formula & symmetry & system & theory & remark & result & experimental value \\
\hline
Cs2KNaOAt2 & Immm & - & LDA & - & CBM effective mass 0.27 mₑ & - \\
AgScMnCl6 & P312 & on the lattice of KScMnCl6 & r²SCAN & without LO-TO splitting & ω_max(Γ) 284 cm⁻¹ & - \\
tetragonal Al1 Ga2 Ge1 & P4/mmm & - & WC & - & softest optical mode frequency at q = 0 (negative if unstable) -62.55 cm⁻¹ & - \\
tetragonal Ag1 F1 Pb1 Se1 & P4/nmm & -1.5% biaxial strain in the (001) plane & r²SCAN & - & εs 74.1 & - \\
NaYIn2Cl6 & R3 & - & SevenNet-0 (machine-learned potential) & - & elastic stiffness constant C44 7.50 GPa; Poisson's ratio (Hill) 0.345; polycrystalline longitudinal elastic wave velocity vl 2.885 km/s; aggregate shear-wave velocity VS 1.403 km/s; Debye temperature derived from elastic moduli 150.4 K & - \\
rhombohedral Mo1 S1 Te1 & R3m & -1% biaxial strain in the (0001) plane & r²SCAN+D3(BJ) & - & strain perpendicular to the (0001) plane 0.591 % & - \\
cubic Ag4 Ca1 Pd1 & F-43m & +0.5% biaxial strain in the (111) plane & r²SCAN & - & cell volume per atom 19.3 Å³/atom & - \\
rhombohedral Cd1 In1 S1 Sb1 & R3m & - & HSE06 & - & computed energy gap 0.33 eV & - \\
MgNiO2 & I41/amd & - & HSE06 & not the ground state & maximum local spin moment 1.749 Bohr magnetons & - \\
tetragonal Ga1 Pt2 Sr1 Ti1 & I-4m2 & - & r²SCAN & - & D(E) averaged from about 0.2 eV below to about 0.2 eV above EF 0.930 states/eV per atom & - \\
rhombohedral Au1 La1 Mn2 & R3m & - & PBEsol & not the ground state & polycrystalline longitudinal elastic wave velocity vl 2.304 km/s; aggregate shear-wave velocity VS 1.363 km/s; Debye temperature derived from elastic moduli 162.3 K & - \\
orthorhombic Bi1 Ni6 Sb1 & Cmmm & - & vdW-DF2 & doubtful: it relaxed to a cell whose proportions differ from the given one's by over 8% & D(E) averaged from about 0.2 eV below to about 0.2 eV above EF 1.019 states/eV per atom & - \\
Y2MnCo2 & Immm & - & MACE-MPA-0 (machine-learned potential) & - & bulk modulus B0 81 GPa & - \\
rhombohedral Cr1 Li1 Se2 & R3m & - & HSE06 & - & cell volume per atom 20.1 Å³/atom & - \\
tetragonal Ga1 In1 Li2 Se4 & I-42m & - & rMS-RPBEl & doubtful & hole effective mass (harmonic mean over directions) 0.524 mₑ & - \\
orthorhombic B2 Ir1 & Pmmn & - & r²SCAN+D3(BJ)+SOC & - & D(E) averaged from about 0.2 eV below to about 0.2 eV above EF 0.255 states/eV per atom & - \\
triclinic In1 Sb2 Te1 & P-1 & -1% biaxial strain in the (010) plane & PBEsol & - & unit cell dimension a 4.246 Å; b lattice parameter 6.885 Å; c-axis lattice parameter 8.915 Å; theoretical density 6.971 g/cm^3; average nearest-neighbor distance 2.927 Å; shortest Sb–neighbor distance in the first coordination shell 2.909 Å & - \\
tetragonal Ag2 Ba4 C1 Co2 N1 & I4/mmm & - & AM05 & - & D(E) averaged from about 0.4 eV below to about 0.4 eV above EF 0.642 states/eV per atom; highest zone-center phonon frequency of the computed cell 800.1 cm⁻¹ & - \\
Cs2Pd3Se4 & Fmmm & - & PBEsol & - & softest optical mode frequency at q = 0 (negative if unstable) 46.64 cm⁻¹ & - \\
tetragonal Ag2 In1 Mg3 & P4/mmm & - & MACE-MPA-0 (machine-learned potential) & - & cell volume per atom 20.0 Å³/atom & - \\
trigonal O6 Se1 Sr1 Zr1 & P312 & - & GW (G₀W₀@PBEsol) & - & computed Eg (direct) 4.127 eV & - \\
half-Heusler TiPtGe & F-43m & +2% uniaxial strain along [001] & SOGGA11 & - & energy relative to the unstrained structure 2.948 meV atom⁻¹; uniaxial stress σ (positive in tension) 2.720 GPa & - \\
orthorhombic Al1 Ga2 N2 P1 & Imm2 & +1% biaxial strain in the (100) plane & WC & - & cell volume per atom 14.2 Å³/atom & - \\
rhombohedral Al1 Na1 O6 Sn2 & R3 & - & r²SCAN & - & CBM effective mass 0.31 mₑ & - \\
hexagonal La1 Lu1 O3 & P6₃/mmc & - & HISS+SOC & - & computed energy gap 5.44 eV & La1 Lu1 O3 (perovskite, Pnma): optical gap 5.6 eV \\
Cs2TiBr4Cl2 & I4/mmm & on the lattice of Rb2TiBr4Cl2 & HSE12s & - & computed energy gap 2.82 eV & - \\
TaNbTi2C2 & P3m1 & on the lattice of TaNbMo2C2 & TPSS & - & D(E) averaged from about 0.2 eV below to about 0.2 eV above EF 0.920 states/eV per atom & - \\
tetragonal Au2 In1 Ni1 & I4/mmm & - & PET-OMat-S (machine-learned potential) & without LO-TO splitting & ω_max(Γ) 159 cm⁻¹ & - \\
EuMg2Au & Cmcm & - & HSE06 & - & cell volume per atom 25.7 Å³/atom & - \\
GeSiO4 & Cmmm & -1% biaxial strain in the (001) plane & PBEsol & - & computed Eg (direct) 3.194 eV & - \\
tetragonal Hf1 Ti1 Zn2 & P4mm & - & LDA & - & cell volume per atom 15.8 Å³/atom & - \\
hexagonal-diamond Ge & P6₃/mmc & -3% uniaxial strain along [1-100] & GFN1-xTB (tight binding) & - & cell volume per atom 24.0 Å³/atom & unstrained Ge (Fd-3m): volume 22.64 Å³/atom (298 K, diffraction) \\